{"formula": "LuGa3O6", "sg": "Cm", "case": "+2.4% biaxial strain in the (010) plane, other dimensions held", "xc": "DFT-PBE", "mean nearest-neighbor separation [Å]": 1.932, "shortest Lu nearest-neighbour distance [Å]": 2.147, "longest Lu–neighbour distance in the first coordination sphere [Å]": 2.286}
{"formula": "Li2 N2 Sn1", "sg": "#164", "xc": "MACE-MPA-0 (machine-learned potential)", "volume per atom [Å³/atom]": 10.4}
{"formula": "Ir2 Mo1 Ta1", "sg": "#123", "xc": "DFT-PBE", "remark": "doubtful: it includes the strain energy of another functional's geometry", "enthalpy of formation [eV/atom]": -0.43}
{"formula": "MgCu2", "sg": "Fd-3m", "case": "at 10 GPa", "xc": "RPBE", "volume per atom [Å³/atom]": 13.8, "lab value": "MgCu2 (Fd-3m) at ambient pressure: volume 14.42 Å³/atom (diffraction)"}
{"formula": "θ-TaN", "xc": "DFT-PBE", "remark": "without LO-TO splitting", "top zone-centre optical mode [1/cm]": 533}
{"formula": "Br3 Ca2 P1 Sn1", "sg": "#123", "case": "uniaxially strained by -0.75% along [100]", "xc": "DFT-PBEsol", "volume per atom [Å³/atom]": 28.4}
{"formula": "Au1 C2 N2 Na1", "sg": "#148", "case": "+1% biaxial strain parallel to (0001)", "xc": "r2SCAN+D4", "calculated minimum direct band gap [eV]": 1.737}
{"formula": "C4 Si1 Sn3", "sg": "#215", "xc": "SevenNet-l3i5 (machine-learned potential)", "Vickers hardness (empirical model) [GPa]": 11.86, "polycrystalline longitudinal sound velocity [km/s]": 6.240, "isotropic aggregate V_S [km/s]": 3.589, "θ_D^el [K]": 484.2}
{"formula": "Li2Sr6SbAsO12", "sg": "R-3", "case": "+1.6% biaxial strain in the (11-20) plane", "xc": "DFT-PBEsol", "strain-induced change in total energy [meV atom⁻¹]": 3.953, "avg. in-plane stress (+ = tension) [GPa]": 2.880}
{"formula": "Hf1 S1 Se1", "case": "sheet, both in-plane lattice constants changed by +1.6%", "xc": "DFT-PBE", "E_vac − E_VBM [eV]": 6.01}
{"formula": "In4 S1 Se2 Te1", "sg": "#156", "xc": "PET-MAD-S 1.6+D3(BJ) (machine-learned potential)", "remark": "without LO-TO splitting", "top zone-centre optical mode [1/cm]": 264}
{"formula": "Cd2 Cr2 O5", "sg": "#46", "xc": "PBE+U", "volume per atom [Å³/atom]": 12.7}
{"formula": "Na2MnCoAs2", "sg": "P-4m2", "case": "-0.8% biaxial strain in the (110) plane", "xc": "WC", "remark": "doubtful", "density of states N(E) averaged over approximately E_F ± 0.2 eV [states/eV per atom]": 0.626, "degree of spin polarisation around E_F [%]": 9.16, "maximum local spin moment [Bohr magnetons]": 2.642}
{"formula": "CuAu-ordered Ga2PAs", "sg": "P-4m2", "xc": "DFT-PBE", "calculated energy gap [eV]": 1.12, "lab value": "Ga2PAs (alloy, F-43m): band gap 2.0 eV (300 K)"}
{"formula": "Li1 Na1 O6 Ta2", "sg": "#123", "xc": "DFT-PBEsol", "remark": "doubtful", "hole eff. mass (directional harmonic avg.) [m_0]": 1.836}
{"formula": "S1 Se1 Sn1", "case": "sheet, both in-plane lattice constants changed by +2%", "xc": "DFT-PBEsol", "remark": "doubtful", "electron affinity χ [eV]": 5.49}
{"formula": "Ga3 In1 P2 Sb2", "sg": "#160", "xc": "DFT-r2SCAN", "density of states N(E) averaged over approximately E_F ± 0.2 eV [states/eV per atom]": 0.019}
{"formula": "pyrochlore Y2Ge2O7", "sg": "#227", "case": "uniaxially strained by -1.2% along [111]", "xc": "DFT-PBE", "remark": "doubtful", "hole eff. mass (directional harmonic avg.) [m_0]": 1.627}
{"formula": "C1 N1 Nb2", "sg": "#123", "case": "uniaxially strained by +4.5% along [100]", "xc": "DFT (LDA)", "density of states N(E) averaged over approximately E_F ± 0.2 eV [states/eV per atom]": 0.463, "mean Fermi speed [10⁵ m/s]": 7.574}
{"formula": "Br1 N1 Zr1", "case": "sheet", "xc": "DFT-PBE", "remark": "without LO-TO splitting", "top zone-centre optical mode [1/cm]": 626}
{"formula": "InGa2AlO6", "sg": "Cm", "case": "at 6 GPa", "xc": "DFT-PBE", "longest O–neighbour distance in the first coordination sphere [Å]": 2.309, "change in cell volume [%]": -7.728}
{"formula": "Nb3TiO8", "sg": "Cmmm", "xc": "MACE-MPA-0 (machine-learned potential)", "enthalpy of formation [eV/atom]": -2.75}
{"formula": "Al1 As1 In1 N1", "sg": "#25", "case": "-1.5% biaxial strain parallel to (001)", "xc": "DFT-PBE", "mean Fermi speed [10⁵ m/s]": 7.180, "strain-induced change in total energy [meV atom⁻¹]": 3.641, "avg. in-plane stress (+ = tension) [GPa]": -1.990}
{"formula": "HgZnTe2", "sg": "R3m", "case": "+2.4% biaxial strain in the (0001) plane, other dimensions held", "xc": "DFT-PBE", "remark": "without LO-TO splitting", "top zone-centre optical mode [1/cm]": 158}